1. SrZnAs (C2/m): DD-PBE0 theoretical smallest direct gap 1.243 eV
2. LuAuSSe (R-3m): PBEsol bulk modulus 73 GPa
3. Ga2AlN3 (P3m1), at 20 GPa: GW (G₀W₀@HSE06) theoretical band gap 4.81 eV; vs observed: Ga2AlN3 (alloy, P63mc): band gap 4.09 eV (film, photoluminescence peak)
4. CoSbS (Pca21): LDA volume 15.8 Å³/atom; vs observed: CoSbS (Pmn21): volume 17.15 Å³/atom (diffraction)
5. SrCuPtSn2 (I-4m2): optB88-vdW density of states within about 0.2 eV of the Fermi level 0.476 states/eV per atom
6. Nb2MoPd (P4/mmm): HSE06 energy of formation -0.21 eV/atom
7. AgCuMgSnTe4 (I-4), +2% uniaxial strain parallel to [001]: PBEsol volume 31.1 Å³/atom
8. Cs2NaIrCl6 (P-3m1): r2SCAN lattice constant a 7.262 Å, lattice constant c 6.526 Å, density 3.865 g/cm³, mean distance to the nearest neighbour 2.653 Å
9. Co2Al2Ge (P-3m1): PBEsol (remark: without LO-TO splitting) top optical phonon 383 cm-1
10. Ga3PSb2 (P3m1): r2SCAN volume 25.9 Å³/atom
11. half-Heusler TiIrSb (F-43m): PBEsol (remark: without LO-TO splitting) top optical phonon 229 cm-1
12. AlB2-type ScB2 (P6/mmm): r2SCAN lowest optical phonon at the zone centre (negative if imaginary) 418.8 cm⁻¹
13. Fr2Na2TeSe (Imma): CAM-B3LYP theoretical band gap 4.92 eV
14. L12 Ni3Ge: PBEsol+DMFT largest lasting moment of a d shell in the paramagnet 0.083 μB, largest instantaneous moment of a d shell 1.004 μB, mass enhancement of the quasiparticles 1.556
15. Sr2MgSb2 (Cmc21): PBEsol hole mass (harmonic mean over directions) 0.398 m_e, shear modulus (Hill average) 19.67 GPa, Young's modulus (Hill average) 49.27 GPa, Poisson's ratio (Hill average) 0.253, longitudinal speed of sound in a polycrystal 3.652 km/s
16. Ca3PbO5 (P-43m): BEEF-vdW (remark: without LO-TO splitting) top optical phonon 534 cm-1